Computed values

Task: estimate the GGA-PBE result for Pb6SnS7 (space group R-3, #148) (under uniaxial strain of -3% in the [11-20] direction).
Answer: energy relative to the unstrained structure 4.825 meV/atom and applied uniaxial stress (σ > 0 for tension) -1.858 GPa

Task: estimate the DFT-LDA result for AsF5 (space group I4/m, #87) (biaxially strained by +1.6% in the (001) plane).
Answer: energy relative to the unstrained structure 0.530 meV/atom and mean in-plane stress (negative in compression) 0.421 GPa

Q: What does r²SCAN give for Nb3VWC5 (space group R3m)?
A: The ΔEf is -0.5 eV per atom.

Q: What does GGA-PBEsol give for InGa2AlO6 (space group Cm, #8)?
A: The unit-cell parameter a is 12.53 Å, the lattice parameter b is 3.110 Å, the c-axis lattice parameter is 5.904 Å, the volumetric mass density is 5.586 g/cm^3, the nearest-neighbor distance averaged over all atoms is 1.858 Å and the ∠(a, c) of the conventional cell is 102.9 °.

Q: What does AM05 give for cubic perovskite PbTiO3?
A: The volume per atom is 12 A^3/atom.
Measurements on PbTiO3 (P4mm) find a volume of 12.63 Å³/atom (diffraction).

Task: estimate the SCAN result for HfZrO4 (space group P2_1, #4).
Answer: computed lowest direct bandgap 4.709 eV

Task: estimate the WC result for LaTi2SbO6 (space group Cm, #8).
Answer: computed band gap 0.0 eV

Task: estimate the rVV10 result for GeTe (space group P6_3/mmc, #194).
Answer: volume per atom 29 A^3/atom
As measured, GeTe (Fm-3m) has a volume of 27.27 Å³/atom (diffraction).